First-principles data

## Ga3PSb2 (I-4m2), on the lattice of Ga3AsSb2
MACE-MPA-0 (machine-learned potential) results
VRH shear modulus G: 28.82 GPa
VRH-averaged elastic modulus E: 71.47 GPa
stiffness matrix element C11: 85.76 GPa
stiffness matrix element C12: 13.62 GPa
stiffness matrix element C13: 34.85 GPa
stiffness matrix element C33: 74.89 GPa

## Sr4RhTaO8 (C2/m)
SevenNet-0 (machine-learned potential) results
VRH shear modulus G: 55.50 GPa
VRH-averaged elastic modulus E: 143.3 GPa

## ordered Ge0.5Si0.5O2 (F-43m)
LDA results
VRH shear modulus G: 42.96 GPa
VRH-averaged elastic modulus E: 116.4 GPa
stiffness matrix element C11: 163.5 GPa
stiffness matrix element C12: 119.2 GPa
stiffness matrix element C44: 66.75 GPa

## ordered Zr0.5Hf0.5Cu (Pmma)
PET-OMat-S (machine-learned potential) results
VRH shear modulus G: 35.14 GPa
VRH-averaged elastic modulus E: 96.06 GPa

## Ti4Hf4CN7 (Amm2)
MACE-MPA-0 (machine-learned potential) results
VRH shear modulus G: 150.7 GPa
VRH-averaged elastic modulus E: 379.4 GPa
isotropic Poisson ratio (VRH): 0.259
polycrystalline longitudinal sound velocity: 6.898 km/s
polycrystalline transverse sound velocity: 3.932 km/s
Debye characteristic temperature from elastic data: 588.4 K

## La2AgZn (P4/mmm)
PET-OMat-S (machine-learned potential) results
VRH shear modulus G: 21.23 GPa
VRH-averaged elastic modulus E: 55.09 GPa
stiffness matrix element C11: 71.89 GPa
stiffness matrix element C12: 38.55 GPa
stiffness matrix element C13: 34.63 GPa
stiffness matrix element C33: 54.04 GPa

## La2YAlO6 (Pm)
PBE results
VRH shear modulus G: 33.22 GPa
VRH-averaged elastic modulus E: 88.80 GPa

## Ag3ClBr2 (P-3m1)
r2SCAN results
VRH shear modulus G: 9.56 GPa
VRH-averaged elastic modulus E: 26.85 GPa
stiffness matrix element C11: 59.54 GPa
stiffness matrix element C12: 40.10 GPa
stiffness matrix element C13: 42.11 GPa

## Co (Fm-3m)
SevenNet-0 (machine-learned potential) results
VRH shear modulus G: 56.43 GPa
VRH-averaged elastic modulus E: 146.8 GPa
stiffness matrix element C11: 168.5 GPa
stiffness matrix element C12: 99.43 GPa
stiffness matrix element C44: 78.41 GPa
isotropic Poisson ratio (VRH): 0.300
lab value: Young's modulus 199.7 GPa (β (fcc), 298 K), C11 225 GPa (298 K), C12 160 GPa (298 K), C44 92 GPa (298 K), Poisson's ratio 0.337 (β (fcc), 298 K); Co (P63/mmc): shear modulus 76.5 GPa

## Hg5S2Se2Te (I-4m2)
Stillinger-Weber (force field) results
VRH shear modulus G: 18.29 GPa
VRH-averaged elastic modulus E: 49.31 GPa
stiffness matrix element C11: 76.93 GPa
stiffness matrix element C12: 37.38 GPa
stiffness matrix element C13: 46.04 GPa
stiffness matrix element C33: 74.35 GPa

## CaMnZn (P4/nmm)
PET-OMat-S (machine-learned potential) results
VRH shear modulus G: 18.62 GPa
VRH-averaged elastic modulus E: 47.24 GPa
stiffness matrix element C11: 56.43 GPa
stiffness matrix element C12: 17.88 GPa
stiffness matrix element C13: 28.53 GPa
stiffness matrix element C33: 43.97 GPa

## AgMo3 (Cmmm)
SevenNet-l3i5 (machine-learned potential) results
VRH shear modulus G: 30.03 GPa
VRH-averaged elastic modulus E: 85.69 GPa
isotropic Poisson ratio (VRH): 0.427
polycrystalline longitudinal sound velocity: 4.835 km/s
polycrystalline transverse sound velocity: 1.728 km/s
Debye characteristic temperature from elastic data: 230.4 K

## TiTa2Nb2N5 (C2/m)
SevenNet-l3i5 (machine-learned potential) results
VRH shear modulus G: 96.20 GPa
VRH-averaged elastic modulus E: 261.5 GPa

## MnCoPt3Ni3 (P-4m2)
PET-OMat-S (machine-learned potential) results
VRH shear modulus G: 82.56 GPa
VRH-averaged elastic modulus E: 213.8 GPa
stiffness matrix element C11: 238.1 GPa
stiffness matrix element C12: 150.9 GPa
stiffness matrix element C13: 133.9 GPa
stiffness matrix element C33: 250.6 GPa

## Cu (Fm-3m)
GFN1-xTB (tight binding) results
VRH shear modulus G: 17.83 GPa
VRH-averaged elastic modulus E: 49.42 GPa
stiffness matrix element C11: 86.67 GPa
stiffness matrix element C12: 64.82 GPa
stiffness matrix element C44: 24.75 GPa
isotropic Poisson ratio (VRH): 0.386
lab value: shear modulus 48 GPa (polycrystal, 293 K), Young's modulus 117 GPa (fcc), C11 176.2 GPa (single crystal, extrapolated to 0 K), C12 123 GPa (fcc, single crystal, 298 K), C44 75.3 GPa (fcc), Poisson's ratio 0.33 (polycrystal, cast)

## Co3Fe (Pm-3m)
EAM (force field) results
VRH shear modulus G: 50.41 GPa
VRH-averaged elastic modulus E: 136.9 GPa
stiffness matrix element C11: 184.7 GPa
stiffness matrix element C12: 149.0 GPa
stiffness matrix element C44: 97.75 GPa
isotropic Poisson ratio (VRH): 0.358